BeCdSeTe (Pmm2), +1% uniaxial strain along [001]; rMS-RPBEl; calculated lowest direct bandgap: 1.232 eV
tetragonal Li2HOCl (P4mm, No. 99); PBE0; calculated lowest direct bandgap: 7.886 eV
FeSi-type ruthenium monosilicide (P2_13, No. 198); hybrid DFT (HSE06); calculated lowest direct bandgap: 0.772 eV [observed: band gap = 0.31 eV (activated resistivity)]
InGaAl2N4 (Amm2), -0.5% biaxial strain in the (001) plane; vdW-DF3-opt2; calculated lowest direct bandgap: 1.627 eV
tetragonal Sb2O2Se (I4/mmm, No. 139); PBE0; calculated lowest direct bandgap: 2.201 eV
monoclinic LiSn2I5 (lithium tin iodide) (C2, No. 5), under uniaxial strain of +2% in the [100] direction; hybrid DFT (HSE06); calculated lowest direct bandgap: 1.949 eV
rhombohedral LaHCl2 (R3m, No. 160); HSE06+D3; calculated lowest direct bandgap: 5.768 eV
tetragonal MgAg2SnSe4 (magnesium silver tin selenide) (I-42m, No. 121); DFT (r2SCAN); calculated lowest direct bandgap: 0.467 eV